Q: What does r²SCAN give for Ga2Eu3P4 in C2/c?
A: The volume per atom is 23.5 A^3/atom.
As measured, it has a volume of 24.00 Å³/atom (90 K, diffraction).